Computed values

Calculations on ordered Ga0.5Al0.5N (R-3m) (at 3 GPa) with DFT-PBEsol yield a cell parameter a of 2.914 angstrom, a c-axis lattice parameter of 14.28 angstrom, a ρ of 5.919 g/cm3, a mean distance to the closest neighbouring atom of 2.047 angstrom, a minimum first-shell coordination distance d_min of Ga of 2.090 angstrom and a maximum distance from Ga to its first-shell neighbors of 2.090 angstrom. Calculations on Bi2Ga2InSb (P3m1) (-0.75% biaxial strain in the (0001) plane) with r²SCAN+D3(BJ) yield a mean atomic volume of 32.3 Å³ per atom. With DFT-PBEsol, we obtain for GeO4Ti (Pmmm) a mean atomic volume of 9.9 Å³ per atom. With MACE-MPA-0 (machine-learned potential), we obtain for yttrium aluminum oxide (YAlO3) (Imma) (-1% biaxial strain in the (001) plane) an energy relative to the unstrained structure of 2.306 meV per atom and an average in-plane stress (tensile positive) of -3.604 GPa. With HSE06@PBE, we obtain for Hf3Si3N8 (Pm) a theoretical direct band gap of 3.517 eV. Calculations on GaAl4P5 (Imm2) (+1% uniaxial strain along [010]) with DFT-r2SCAN yield a mean atomic volume of 20.6 Å³ per atom. With DFT-PBEsol, we obtain for cubic Br3CsGe (Pm-3m) a mean atomic volume of 32.6 Å³ per atom. Calculations on an ultrathin sheet of Sb2Te3 (+1% biaxial strain in its plane) with DFT-HSE06 yield a VBM depth below vacuum of 5.38 eV. Calculations on a sheet of InSbTe3 with DFT (LDA) (remark: doubtful) yield a work function Φ of 5.28 eV. With DFT-PBE, we obtain for GeSi7Sn4 (Pm) (-1% biaxial strain in the (001) plane) a theoretical E_g of 0.24 eV. With DFT-PBEsol, we obtain for ordered NiSi0.25Ge0.75 (Pm) (-1% uniaxial strain along [010]) an average DOS within approximately ±0.2 eV of the Fermi level of 0.301 states/eV per atom and a uniaxial normal stress (compression negative) of -0.486 GPa. With DFT-PBEsol, we obtain for strontium mercury oxide (SrHgO2) (Pnma) a theoretical E_g of 0.47 eV. Calculations on N2OTiZr (Cc) (-1% biaxial strain in the (001) plane) with DFT-PBE yield a mean atomic volume of 11.7 Å³ per atom. Calculations on ordered WS1.25Se0.75 (P3m1) (-3% biaxial strain in the (0001) plane) with DFT-PBE yield an electron effective mass of 0.44 mₑ. Calculations on ordered Si0.5Ge0.5 (R3m) (+2.4% biaxial strain in the (0001) plane, other dimensions held) with Tersoff (force field) yield a lowest zone-center optical phonon frequency (negative if imaginary) of 168.8 cm^-1. With DFT-PBEsol, we obtain for O2Si (C2/c) (-1.5% uniaxial strain along [010]) a mean atomic volume of 14.9 Å³ per atom. Experiment gives unstrained O2Si (C2/c) a volume of 17.22 Å³/atom (diffraction).